Computed values

formula & symmetry & case & theory & remark & result & measured \\
\hline
rhombohedral BGaP$_2$ & R3m, #160 & - & DFT (PBE) & - & hole effective mass m$_h$* harmonically averaged over directions 0.264 m_e; isotropic shear modulus μ (Hill approximation) 78.10 GPa; Young's modulus E in the Hill approximation 187.0 GPa; single-crystal elastic constant C11 199.2 GPa; single-crystal elastic constant C12 46.58 GPa & - \\
hexagonal LaPd$_2$Si$_3$ & P6/mmm, #191 & in the LaPd$_2$Ga$_3$ lattice & DFT (PBEsol) & - & average distance from each atom to its closest neighbor 2.720 angstrom; mean bond length between the Si site and its 8 nearest neighbours 2.669 angstrom & - \\
tetragonal O$_6$Pb$_2$SnZr & P4mm, #99 & - & revTPSS & doubtful: it includes the strain energy of another functional's geometry & ΔH$_f$ -2.03 eV atom⁻¹ & - \\
monoclinic H$_4$MgO$_4$Zn & C2/m, #12 & - & SevenNet-l3i5+D3(BJ) (machine-learned potential) & - & ΔH$_f$ -1.48 eV atom⁻¹ & - \\
La2RhZn & P4/mmm & - & BLYP & - & mean atomic volume 26.3 Å^3/atom & - \\
orthorhombic Si$_8$Ti$_3$W & Amm2, #38 & - & DFT (r2SCAN) & - & mean density of states in a window of roughly ±0.4 eV centred on E$_F$ 0.376 states/eV per atom & - \\
α-PbO2-type O$_2$Ti & - & - & vdW-DF-C09 & - & lowest optical phonon frequency at Γ (imaginary shown as negative) 152.9 cm⁻¹ & - \\
rhombohedral HgIn & R-3m, #166 & - & r²SCAN+SOC & - & mean atomic volume 25.2 Å^3/atom & volume = 24.25 Å³/atom (diffraction) \\
monoclinic Al$_3$La$_3$N$_2$O$_6$ & Cm, #8 & +2.4% strain applied along the [001] axis & r²SCAN+D3(BJ) & - & calculated direct band gap 2.949 eV & - \\
rhombohedral Na$_2$NbO$_6$Ta & R3, #146 & - & HSE06@PBE & - & calculated direct band gap 4.702 eV & - \\
hexagonal PtZn & P6$_3$/mmc, #194 & in the PtSn lattice & DFT (PBEsol) & - & average Fermi velocity 4.410 10⁵ m/s & - \\
L12 NbZn$_3$ & - & - & DFT (LDA) & - & mean density of states in a window of roughly ±0.2 eV centred on E$_F$ 0.322 states/eV per atom; average Fermi velocity 5.787 10⁵ m/s; isotropic shear modulus μ (Hill approximation) 96.81 GPa; Young's modulus E in the Hill approximation 242.0 GPa; single-crystal elastic constant C11 252.3 GPa; single-crystal elastic constant C12 115.9 GPa & - \\
HfTiO4 & C2/m & - & DFT (r2SCAN) & - & calculated energy gap 3.13 eV & HfTiO4 (orthorhombic, Pbcn): optical gap = 3.42 eV (nanostructure, nanocrystalline sputtered film, allowed indirect transition, optical transmission) \\
hexagonal Co$_3$Ge$_2$Hf$_3$Si & P-6, #174 & - & DFT (PBEsol) & - & mean density of states in a window of roughly ±0.2 eV centred on E$_F$ 0.657 states/eV per atom; spin polarization P close to the Fermi level 0.97 %; maximum site-projected spin moment 0.108 μB & - \\
rock-salt CsF & Fm-3m, #225 & - & PW91 & - & Poisson's ratio (Hill) 0.301; v$_L$ (polycrystal) 2.978 km/s; aggregate shear-wave velocity V$_S$ 1.587 km/s; elastic Debye temperature θ$_D$ 174.4 K & Poisson's ratio = 0.323 (NaCl structure, polycrystal, 298 K, Voigt-Reuss-Hill average of single-crystal constants, from single-crystal elastic constants), Debye temperature = 245 K \\
BN & P-6m2 & -1.5% biaxial strain in the (0001) plane & rev-vdW-DF2 & - & calculated direct band gap 4.531 eV & BN (hexagonal (h-BN), P63/mmc): smallest direct gap = 6.45 eV (film, doped, 300 K, photocurrent excitation spectroscopy) \\